Computed values

At the HSE06+D3 level, Li2Be2S3 (space group R-3m) shows a cell volume per atom of 14.5 Å³/atom. At the r²SCAN level, CaMgMn₂O₄ (space group #166) shows a cell volume per atom of 11.1 Å³/atom. At the r2SCAN+rVV10 level, HgTe6 (space group C2) shows a cell volume per atom of 33.5 Å³/atom. At the r2SCAN+U level, Co₂HgO₄ (space group #227) shows a cell volume per atom of 10.7 Å³/atom. According to r²SCAN, Bi₅MoO₁₈Ti₃Y (space group #1) has a cell volume per atom of 12.9 Å³/atom. According to HSE, Rb3MoN3 (space group C2/m) has a cell volume per atom of 22.6 Å³/atom. At the r2SCAN+rVV10 level, KNdO₆Ti₂ (space group #225) shows a cell volume per atom of 11.6 Å³/atom. According to r²SCAN, KN₁₂Na₃ (space group #89) has a cell volume per atom of 13.4 Å³/atom. Experimentally, Sb2Se3 (Pnma) has a volume of 27.09 Å³/atom (diffraction). According to r2SCAN+rVV10, Sb₂Se₃ (space group #11) has a cell volume per atom of 28.6 Å³/atom. In the lab, O5Ta2 (Pmmm) shows a volume of 12.73 Å³/atom (diffraction). According to HSE, O₅Ta₂ (space group #59) has a cell volume per atom of 13.8 Å³/atom. According to r2SCAN+U, O₆Sr₃W (space group #14) has a cell volume per atom of 14.3 Å³/atom. According to r²SCAN, InSbZr₆ (space group #200) has a cell volume per atom of 22.4 Å³/atom. According to HSE, Ge₂N₆Sr₅ (space group #15) has a cell volume per atom of 17.3 Å³/atom. At the r²SCAN level, ScTc₂ (space group #194) shows a cell volume per atom of 16.8 Å³/atom. According to r²SCAN, Ga₃GePt₂ (space group #62) has a cell volume per atom of 17.6 Å³/atom. At the r2SCAN+rVV10 level, CaSe₂Sr (space group #166) shows a cell volume per atom of 28.0 Å³/atom. According to r²SCAN, CCr₂ (space group #58) has a cell volume per atom of 10.6 Å³/atom. At the r²SCAN level, CoSiTa₄ (space group #97) shows a cell volume per atom of 15.7 Å³/atom. At the HSE level, O₁₀Po₂Ti₃ (space group #60) shows a cell volume per atom of 11.5 Å³/atom. At the r²SCAN level, BeGa₄S₇ (space group #44) shows a cell volume per atom of 20.4 Å³/atom. At the r²SCAN level, Ga₂Li₅Mg₅ (space group #12) shows a cell volume per atom of 18.7 Å³/atom. According to r²SCAN, H₂LuO₂Sc (space group #115) has a cell volume per atom of 10.6 Å³/atom. At the r2SCAN+rVV10 level, CuMg₂Se₆ (space group #147) shows a cell volume per atom of 21.1 Å³/atom. At the r²SCAN level, AgNSeTh (space group #129) shows a cell volume per atom of 20.0 Å³/atom. In the lab, AlBCaO4 (Ccc2) shows a volume of 12.89 Å³/atom (diffraction). At the HSEsol level, AlBCaO₄ (space group #37) shows a cell volume per atom of 12.7 Å³/atom. At the r²SCAN level, NaSc2Te4 (space group P2/m) shows a cell volume per atom of 31.8 Å³/atom. At the r²SCAN level, CeCmO4 (space group P4/mmm) shows a cell volume per atom of 13.2 Å³/atom. At the r²SCAN level, AgInSb₂Se₄Te₂Tl₂ (space group #12) shows a cell volume per atom of 28.5 Å³/atom. At the r2SCAN+rVV10 level, InPSi₂ (space group #11) shows a cell volume per atom of 22.5 Å³/atom. At the HSE06+D3 level, F₃P (space group #198) shows a cell volume per atom of 19.1 Å³/atom. According to r2SCAN+rVV10, B₄KN₄ (space group #187) has a cell volume per atom of 17.9 Å³/atom. According to r²SCAN, N₁₃Nb₂Si₄Ti₂W₃ (space group #156) has a cell volume per atom of 10.5 Å³/atom.